Benchmark for Ba4MnGa2S6F4 (Cmce)

### Volume
| source | value | notes |
|---|---|---|
| r2SCAN | 21.83 Å³/atom | calculated |
| lab | 21.83 Å³/atom | 293 K, diffraction |